Simulation summary

[PBE] As2PbS4 [No. 62], +0.75% biaxial strain in the (010) plane: a-axis lattice constant = 9.538 Å, unit cell dimension b = 3.751 Å, unit-cell edge length c = 18.67 Å, crystallographic density Dx = 4.825 g/cm^3, nearest-neighbor distance averaged over all atoms = 2.422 Å, shortest S–neighbor distance in the first coordination shell = 2.282 Å; vs experiment: As2PbS4 (Pnma): a = 7.89, b = 4.19, c = 19.62 Å (diffraction, on the paper's own axes); unstrained As2PbS4 (sartorite, P21/c): density = 5.05 g/cm³
[PBEsol] lithium hydride [No. 225]: a-axis lattice constant = 3.981 Å, crystallographic density Dx = 0.837 g/cm^3, nearest-neighbor distance averaged over all atoms = 1.990 Å, shortest Li–neighbor distance in the first coordination shell = 1.990 Å, maximum first-shell bond length around lithium = 1.990 Å; vs experiment: a = 4.085 Å (rock salt, X-ray diffraction), density = 0.77 g/cm³ (rock-salt)
[PBEsol] HfNbO8TiV [No. 47]: a-axis lattice constant = 3.037 Å, unit cell dimension b = 6.606 Å, unit-cell edge length c = 6.634 Å, crystallographic density Dx = 6.215 g/cm^3, nearest-neighbor distance averaged over all atoms = 1.974 Å
[r2SCAN] Cd3HgS4 [No. 156], +2% uniaxial strain along [11-20]: a-axis lattice constant = 4.166 Å, unit-cell edge length c = 13.51 Å, crystallographic density Dx = 5.366 g/cm^3, nearest-neighbor distance averaged over all atoms = 2.553 Å, shortest Hg–neighbor distance in the first coordination shell = 2.568 Å, maximum first-shell bond length around mercury = 2.577 Å
[PBE] Co2Dy2Fe15 [No. 166]: a-axis lattice constant = 8.388 Å, unit-cell edge length c = 12.47 Å
[PBEsol] CoIrRu [No. 156], at 3 GPa: a-axis lattice constant = 2.634 Å, unit-cell edge length c = 6.304 Å, crystallographic density Dx = 15.44 g/cm^3, nearest-neighbor distance averaged over all atoms = 2.545 Å, shortest Co–neighbor distance in the first coordination shell = 2.527 Å, maximum first-shell bond length around cobalt = 2.634 Å
[PBE] zirconium orthosilicate [No. 141], -1.5% uniaxial strain along [110]: a-axis lattice constant = 6.656 Å, unit-cell edge length c = 6.043 Å, crystallographic density Dx = 4.549 g/cm^3, nearest-neighbor distance averaged over all atoms = 1.723 Å, shortest O–neighbor distance in the first coordination shell = 1.639 Å, maximum first-shell bond length around oxygen = 1.639 Å; vs experiment: unstrained ZrSiO4 (zircon, I41/amd): a = 6.607, c = 6.009 Å (natural, slightly radiation-damaged, R200 size fraction, X-ray powder diffraction), density = 4.7 g/cm³ (298 K)
[PBEsol] Cd2S3SeZn2 [No. 156], +1.2% uniaxial strain along [1-100]: a-axis lattice constant = 4.006 Å, unit-cell edge length c = 13.23 Å, crystallographic density Dx = 4.835 g/cm^3, nearest-neighbor distance averaged over all atoms = 2.407 Å, shortest Zn–neighbor distance in the first coordination shell = 2.318 Å, maximum first-shell bond length around zinc = 2.436 Å
[r2SCAN] HfZr [No. 187]: a-axis lattice constant = 3.218 Å, unit-cell edge length c = 5.096 Å, crystallographic density Dx = 9.802 g/cm^3, nearest-neighbor distance averaged over all atoms = 3.153 Å, shortest Zr–neighbor distance in the first coordination shell = 3.153 Å, maximum first-shell bond length around zirconium = 3.218 Å
[PBE+D3(BJ)] MoS2Se2W [No. 156], -0.75% biaxial strain in the (0001) plane: a-axis lattice constant = 3.188 Å, unit-cell edge length c = 12.46 Å, crystallographic density Dx = 7.596 g/cm^3, nearest-neighbor distance averaged over all atoms = 2.443 Å, shortest Se–neighbor distance in the first coordination shell = 2.517 Å, maximum first-shell bond length around selenium = 2.525 Å
[PBEsol] InLiO6Sn2 [No. 25]: a-axis lattice constant = 3.453 Å, unit cell dimension b = 7.924 Å, unit-cell edge length c = 5.038 Å, crystallographic density Dx = 5.483 g/cm^3, nearest-neighbor distance averaged over all atoms = 2.005 Å, shortest O–neighbor distance in the first coordination shell = 1.935 Å
[PBEsol] yttrium niobate [No. 4], -1.6% biaxial strain in the (100) plane: a-axis lattice constant = 5.221 Å, unit cell dimension b = 5.094 Å, unit-cell edge length c = 5.248 Å, crystallographic density Dx = 5.905 g/cm^3, nearest-neighbor distance averaged over all atoms = 2.016 Å, shortest Nb–neighbor distance in the first coordination shell = 1.936 Å; vs experiment: unstrained YNbO4 (β-fergusonite, C2/c): density = 5.57 g/cm³ (calculated from cell)